PET-MAD-S 1.6 (machine-learned potential) predicts that CaCsF4Tl [I4mm, no. 107] (remark: without LO-TO splitting) has a highest zone-center phonon of 418 cm-1.
HISS gives CuNaSe4SnZn [I-4, no. 82] a computed band gap of 1.9 eV.
DFT-r2SCAN predicts that ordered Ga0.2Al0.8As0.6Sb0.4 [R3m, no. 160] has a volume of 25 Å³/atom.
DFT-PBEsol gives HgLiNbPt [F-43m, no. 216] a formation energy of -0.3 eV/atom.
When unstrained CdS (F-43m) is measured, the volume is 24.81 Å³/atom (diffraction). WC predicts that cubic cadmium monosulfide [F-43m, no. 216] (+1% equibiaxial strain in (111)) has a volume of 25 Å³/atom.
DFT-r2SCAN gives N2OZr2 [I4/mmm, no. 139] a lattice constant a of 4.013 Å, a lattice constant c of 11.05 Å, a density of 4.226 g/cm³ and a mean distance to the nearest neighbour of 2.042 Å.
DFT-PBEsol predicts that AlKS2 [I-42d, no. 122] (remark: without LO-TO splitting) has a highest zone-center phonon of 449 cm-1.
DFT-r2SCAN predicts that CrRh4 [I4/m, no. 87] has a volume of 14 Å³/atom.